DFT results

Within DFT-LDA, Al4 As4 B1 Sb1 (Imm2) is found to have a calculated Eg^dir of 0.362 eV.

Within HSE, Mg2SnZnO4 (Pmm2) is found to have a calculated Eg^dir of 2.605 eV and a mh* (harmonic average over directions) of 0.802 m_0.

Within HSE12s+SOC, Ag2 K2 S4 Ti1 (C222) is found to have a calculated Eg^dir of 3.090 eV and a mh* (harmonic average over directions) of 0.764 m_0.

Within TASK, Ba2 O5 Sc2 (P4/mmm) (external pressure of 6 GPa) is found to have a calculated Eg^dir of 3.075 eV.

Ag1 Al1 Br6 Rb2 (Fm-3m) was studied in HISS, where its calculated Eg^dir equals 3.016 eV.

Cd2 S4 Th1 (Cmmm) (at the lattice parameters of Ca2ThS4) was studied in MGGAC, where its calculated Eg^dir equals 1.403 eV.

Ga1 H1 K1 P1 (P3m1) was studied in GW (G0W0@HSE06), where its calculated Eg^dir equals 3.431 eV.

In experiments on S1 Se5 Sn3 (alloy, P-3m1), the optical gap is 1.41 eV (300 K, piezoreflectance). S1 Se5 Sn3 (P3m1) was studied in HSE, where its calculated Eg^dir equals 1.274 eV.

Within HSE, ordered In0.75Al0.25As (P3m1) (at the lattice parameters of In3AlP4) is found to have a calculated Eg^dir of 1.464 eV.

Au2 Mg1 S1 Se3 Si1 (Cm) was studied in HSE12, where its calculated Eg^dir equals 1.749 eV.

Ag2 Ga2 Ge1 O6 (C2/m) (external pressure of 9 GPa) was studied in HSE, where its calculated Eg^dir equals 2.716 eV.

In experiments on TaNO (C2/m), the smallest direct gap is 2.59 eV (powder, optical). Within r²SCAN, TaNO (I41md) is found to have a calculated Eg^dir of 2.329 eV.

Within DFT-LDA, ordered Mg0.2Cd0.4Hg0.4Te (Imm2) is found to have a calculated Eg^dir of 0.338 eV.

Zn3Al2S5Se (R3) (-1.5% biaxial strain in the (0001) plane) was studied in HSE, where its calculated Eg^dir equals 3.595 eV.

SrCdS2O8 (R-3) was studied in RS-DDH, where its calculated Eg^dir equals 8.464 eV.

Within r²SCAN, LiAgGa2S4 (I-42m) (+2.4% biaxial strain in the (001) plane, other dimensions held) is found to have a calculated Eg^dir of 1.694 eV.